formula; symmetry; case; functional; remark; result; experiment
Ba₃InN(210) surface; Pm-3m; -; r2SCAN; -; work function 2.30 eV; -
ordered Ba₀.₅Ca₀.₅Te; R-3m; v_Te (q = 0) defect, Te-rich limit; r2SCAN+rVV10; -; energy of formation 4.46 eV; -
Sb₃Sc₃ZnZr₂; P6₃/mcm; -; r2SCAN+rVV10; -; B_0 98 GPa; -
AgCsHfSSe₂; Pnma; -; DD-RSH-CAM with spin-orbit coupling; -; calculated excess of the smallest direct bandgap over the fundamental bandgap at the DD-RSH-CAM level 0.00 eV; -
Nb4MoO13; P1; -; r2SCAN; -; mean atomic volume 12.1 Å³ per atom; -
Ir6In2B3Sb; P-62m; -; r2SCAN; -; calculated electronic band gap 0.00 eV; -
Mg₃S₄V; P-3m1; gap: HSE06, wavelength: 589, thickness: 500; an independent-particle absorption spectrum (r2SCAN+rVV10, shifted to HSE06's gap); -; "calculated absorption onset offset E_onset − E_g 0.14 eV; index of refraction at 589 nm 2.39; Δn at 589 nm 0.033"; -
GaPd₂Sn₃(101) surface; Pcca; -; r2SCAN; -; work function 4.35 eV; -
monoclinic MoO₂(10-1) surface; P2₁/c; -; RPBE; -; H adsorption energy (RPBE) 0.10 eV; -
tri-α-PbO2-type O₆Ta₂Zn; -; -; HSE06; without LO-TO splitting; highest-frequency Γ mode without LO–TO splitting 907 cm^-1; -
ordered W₀.₅Mo₀.₅O₃; P-43m; -; HSE06; -; mean atomic volume 13.9 Å³ per atom; -
NbFe6Ge6; Immm; -; r2SCAN; -; mean atomic volume 13.7 Å³ per atom; NbFe6Ge6 (P6/mmm): volume 13.40 Å³/atom (diffraction)
Ba₃OSi(121) surface; Pnma; -; r2SCAN; perhaps lowered by a distortion; E_surf 0.49 J m-2; -
AsGe₅V₃(20-1) surface; C2; -; r2SCAN; -; work function 4.46 eV; -
CdGeN₂; I-42d; -; the study of doping limits (r2SCAN, against HSE06's band edges); -; "lowest Fermi level attainable by p-type doping, referenced to the VBM 1.17 eV; n-type doping limit below the CBM -1.24 eV; lower of the n-type and p-type doping limits -1.24 eV"; -
MnRu₃; P6₃/mmc; -; r2SCAN; -; magnetic moment 0.29 μB per atom; -
Ti2Os3Si; Cmmm; -; r2SCAN; -; magnetic moment 0.00 μB per atom; -
Ag₂₃O₃₂PbSb₇Tc; C2; -; r2SCAN; -; E_form -0.79 eV atom⁻¹; -
Ir₃Sn₂Y; R3m; -; r2SCAN; -; E_form -0.43 eV atom⁻¹; -
S₆Ta₃Ti; Pmma; -; r2SCAN+rVV10; -; mean atomic volume 17.8 Å³ per atom; -
Pt2CuSi2; P-3m1; -; r2SCAN; -; "crystal density 11.31 g/cm3; decomposition energy ΔE_d (compound minus competing phases) 58 meV/atom; cohesive energy E_c 5.41 eV atom⁻¹; density of states at the Fermi energy 0.23 per eV per atom"; -
O₃Te; Im-3; -; HSE06; -; "calculated direct gap E_g^dir 2.81 eV; calculated band gap in the presence of spin-orbit coupling 2.77 eV"; O3Te (R-3c): band gap 3.1 eV (reanalysis of a published diffuse reflectance spectrum)
Ga₂N₉Ta₃W₃; P31m; -; r2SCAN; -; mean atomic volume 13.3 Å³ per atom; -
As₂NiRhYb; P4/nmm; -; r2SCAN; -; mean atomic volume 16.5 Å³ per atom; -
Al₂Ca₃O₁₂SiSn₂; I4₁22; non-spin-polarized; r2SCAN; -; E_form -2.93 eV atom⁻¹; -
Cu₂RbS₄V; Ama2; -; r2SCAN; -; mean atomic volume 22.9 Å³ per atom; volume 22.71 Å³/atom (293 K, diffraction)
As₄BrC₁₂F₃₁N₁₂; P1; -; HSE06+D3; -; mean atomic volume 14.1 Å³ per atom; -
ordered Cd₀.₅Zn₀.₅F₂; C2/c; -; r2SCAN; -; "crystal density 5.72 g/cm3; cohesive energy E_c 3.50 eV atom⁻¹"; -
As₂FeLiO₇; C2; -; r2SCAN+U; -; "largest atom-resolved magnetic moment 4.01 Bohr magnetons; volume magnetization μ_0M 0.00 T; energy change from FM to the most stable non-FM ordering -19 meV per magnetic atom"; ordered moment 4.28 μB (for Fe, incommensurate spiral structure, neutron powder diffraction)
Ca2Cd15Al2Si6O32; P-1; neutral Cd vacancy; r2SCAN; unsure; change in total cell magnetization due to one vacancy 0.00 Bohr magnetons; -
AlCuMgS₃Se₂Zn₂; C222₁; As_Se defect; the study of a defect (r2SCAN, against HSE06's band edges, with one trapped carrier's self-interaction removed); -; defect formation energy at mid-gap under the most favorable growth conditions 0.81 eV; -
AlGa₂Zr; P-3m1; -; r2SCAN; -; "crystal density 6.28 g/cm3; decomposition energy ΔE_d (compound minus competing phases) 73 meV/atom; cohesive energy E_c 4.22 eV atom⁻¹; density of states at the Fermi energy 0.41 per eV per atom"; -